With PBE+D3(BJ), we obtain for In3GaTe2Se2 [P3m1] (-0.8% biaxial strain in the (0001) plane) an atomic volume of 30.4 Å³/atom.

Calculations on monoclinic Cu₃Al₅ [Pm] with EAM (force field) yield an atomic volume of 13.5 Å³/atom.

With r2SCAN, we obtain for rhombohedral In₂GaAlO₆ [R3] (pressure: 7.5 GPa) an atomic volume of 10.2 Å³/atom.

Calculations on tetragonal Hf₂SiC [P4/mmm] with r2SCAN yield an atomic volume of 15.8 Å³/atom.

With PBEsol, we obtain for Ta2Nb3CN4 [I4/mmm] an atomic volume of 10.6 Å³/atom.

As measured, MoP (P-6m2) has a volume of 14.35 Å³/atom (diffraction). With SevenNet-0 (machine-learned potential), we obtain for hexagonal MoP [P6₃/mmc] an atomic volume of 14.7 Å³/atom.

Calculations on rhombohedral MoRu₁₁ [R32] (under uniaxial strain of -1% in the [11̄00] direction) with GFN1-xTB (tight binding) yield an atomic volume of 14.4 Å³/atom.

Calculations on tetragonal La₂AgInSb₄ [P4̄m2] (pressure: 3 GPa) with PBE yield an atomic volume of 26.6 Å³/atom.

Measurements on CrVO4 (Cmcm) find a volume of 11.38 Å³/atom (diffraction). Calculations on CrVO₄-III with SevenNet-0 (machine-learned potential) yield an atomic volume of 12.3 Å³/atom.

With SevenNet-0 (machine-learned potential), we obtain for monoclinic Si₄CSn₃ [Pm] an atomic volume of 22.4 Å³/atom.

Calculations on 2H-AlP with PBEsol yield an atomic volume of 20.5 Å³/atom.

With rev-vdW-DF2, we obtain for monoclinic IrPt₃Ge₂Si₂ [Pm] an atomic volume of 15.9 Å³/atom.

With GFN1-xTB (tight binding), we obtain for zinc-blende SiGe an atomic volume of 23.1 Å³/atom.

With PBEsol, we obtain for D019 Ti3In [P63/mmc] an atomic volume of 17.4 Å³/atom.

Calculations on monoclinic MgZn₂O₃ [Cm] with SevenNet-0 (machine-learned potential) yield an atomic volume of 12.4 Å³/atom.

In the lab, Ca2NH (Fd-3m) shows a volume of 16.28 Å³/atom (293 K, diffraction). With PBE, we obtain for trigonal Ca₂NH [P3̄m1] an atomic volume of 16.5 Å³/atom.

With PET-OMat-S (machine-learned potential), we obtain for hexagonal Li₂Zn [P6/mmm] an atomic volume of 15.2 Å³/atom.

Calculations on monoclinic HfSn₃S₇Se [Pm] (under uniaxial strain of +1% in the [100] direction) with PBE+D3(BJ) yield an atomic volume of 22.9 Å³/atom.

Experimentally, unstrained VC (Fm-3m) has a volume of 9.14 Å³/atom (diffraction). With SCAN, we obtain for rock-salt VC ((001) plane strained biaxially by +1%) an atomic volume of 9.0 Å³/atom.

With SevenNet-0 (machine-learned potential), we obtain for BaPbSn2O6 [P42/mcm] an atomic volume of 14.4 Å³/atom.

With PBEsol, we obtain for orthorhombic LiAgF₂ [Pmn2₁] an atomic volume of 12.6 Å³/atom.

Measurements on SiO2 (Cc) at ambient pressure find a volume of 14.74 Å³/atom (diffraction). Calculations on monoclinic SiO₂ [Cc] (pressure: 6 GPa) with MACE-MPA-0 (machine-learned potential) yield an atomic volume of 13.0 Å³/atom.

With PBE+D3(BJ), we obtain for trigonal TaTiSe₄ [P3̄m1] an atomic volume of 21.2 Å³/atom.

With PBE, we obtain for tetragonal MoWO₅ [I4mm] an atomic volume of 18.0 Å³/atom.

Calculations on TiHf3C3N [R3m] (+1% biaxial strain in the (0001) plane) with SevenNet-0 (machine-learned potential) yield an atomic volume of 11.9 Å³/atom.

Calculations on trigonal GeSi₇C₇Sn [P3m1] with MACE-MPA-0 (machine-learned potential) yield an atomic volume of 12.2 Å³/atom.

Calculations on monoclinic Sb₄S₃Se₃ [Pm] (under uniaxial strain of -0.5% in the [010] direction) with PBE+D3(BJ) yield an atomic volume of 24.9 Å³/atom.

With SevenNet-l3i5 (machine-learned potential), we obtain for cubic LiAg₂Bi [Fm3̄m] an atomic volume of 20.8 Å³/atom.

With SevenNet-0 (machine-learned potential), we obtain for tetragonal La₂NbVO₈ [I4̄] an atomic volume of 14.2 Å³/atom.

With rev-vdW-DF2, we obtain for trigonal PtSnReS₆ [P3m1] an atomic volume of 19.8 Å³/atom.

Calculations on monoclinic Ta₃VO₁₀ [Pm] (pressure: 10 GPa) with r2SCAN yield an atomic volume of 12.8 Å³/atom.

With rev-vdW-DF2, we obtain for monoclinic CrVTe₄ [P2/m] an atomic volume of 25.2 Å³/atom.